DFT results

Formula	Space group	Theory	Volume [Å³ per atom]	observed
monoclinic ScGaSi2O7	C2	PET-OMAD-S (machine-learned potential)	10.9	-
orthorhombic Hf3Zr4Si	Pmm2	MACE-MPA-0 (machine-learned potential)	21.5	-
monoclinic PbZn3Se2Te2	Cm	MACE-MPA-0 (machine-learned potential)	29.9	-
K2Sb2Al2O7	P-3m1	PET-MAD-S 1.6 (machine-learned potential)	17.0	volume = 17.00 Å³/atom (293 K, diffraction)